Calculated properties

Ag3 Al4 Ga1 Te16 Zn8 (space group P-4m2) by HSEsol -> volume 30 Å³/atom
K1 Ni1 O9 P3 (space group R3) by r2SCAN+U+rVV10 -> volume 14 Å³/atom [lab value: volume 14.58 Å³/atom (diffraction)]
La2HfO5 (space group Pnma) by r²SCAN -> volume 16 Å³/atom
I1 La7 Li1 O32 Ta7 (space group P1) by r2SCANh -> volume 14 Å³/atom
Na1 O6 Ta1 W1 (space group C2/c) by HSE -> volume 13 Å³/atom
Ba5 F12 K2 (space group R-3m) by r2SCAN+rVV10 -> volume 20 Å³/atom
Ga1 S4 Tl5 (space group Pmmn) by r2SCAN+rVV10 -> volume 29 Å³/atom
Cd7 Mg16 Sb2 Te23 (space group P1) by HSEsol -> volume 34 Å³/atom
Mg32 S6 Se25 Te1 (space group P3m1) by r²SCAN -> volume 26 Å³/atom
TeSO6 (space group P-1) by r2SCAN+D4 -> volume 13 Å³/atom
FrAc2SbTe2 (space group P-3m1) by r2SCAN+D4 -> volume 44 Å³/atom
Ti3In2N (space group R3m) by r²SCAN -> volume 17 Å³/atom
F4 Nb4 O12 Pb1 Sn3 (space group P2/c) by r2SCAN+rVV10 -> volume 14 Å³/atom
Mg3Pt3Au2Be (space group P-62m) by r²SCAN -> volume 15 Å³/atom
O5 Pd1 Rb2 Te1 (space group Cmcm) by r²SCAN -> volume 16 Å³/atom
Cs2 Nb2 O10 Sr2 Ti1 (space group Fmm2) by r²SCAN -> volume 15 Å³/atom
MgCdTe2 (space group I-42d) by HSEsol -> volume 34 Å³/atom
Al1 C3 Hf2 Ta2 (space group P63/mmc) by r²SCAN -> volume 13 Å³/atom
Ag2 C1 Cd1 O4 (space group Pmma) by r2SCAN+rVV10 -> volume 13 Å³/atom
Ac3 O4 (space group P-3m1) by r²SCAN -> volume 21 Å³/atom
Al1 Co1 La1 (space group Pnma) by r²SCAN -> volume 19 Å³/atom
K1 Sb5 Ti3 (space group P6/mmm) by r2SCAN+rVV10 -> volume 27 Å³/atom
Au7Cd (space group I4/mmm) by r²SCAN -> volume 18 Å³/atom
Bi1 Mg1 O6 Sb1 (space group P42nm) by HSE -> volume 12 Å³/atom
Bi2 C2 Sc2 Zr1 (space group R-3m) by r2SCAN+D4 -> volume 20 Å³/atom
O6 Si2 Ti1 (space group Pbcn) by r²SCAN -> volume 11 Å³/atom
La4Ga4H (space group Cm) by r²SCAN -> volume 25 Å³/atom
C1 Si1 (space group Pnnm) by HSEsol -> volume 10 Å³/atom [lab value: C1 Si1 (R3m): volume 10.34 Å³/atom (diffraction)]
Ti8C2N3 (space group R-3m) by r²SCAN -> volume 12 Å³/atom
Cu3 Ga1 (space group Fm-3m) by r²SCAN -> volume 12 Å³/atom
Y5N6 (space group I4/mmm) by r²SCAN -> volume 14 Å³/atom
O7 Si2 Y2 (space group P-1) by r2SCAN+rVV10 -> volume 12 Å³/atom [lab value: O7 Si2 Y2 (C2/m): volume 12.91 Å³/atom (100 K, diffraction)]